How well do first-principles methods describe Rb3Bi5Cu2S10 (Pnnm)?

Volume. Calculations give 26.1 Å³/atom with r2SCAN+rVV10. In the lab it is 26.41 Å³/atom (diffraction).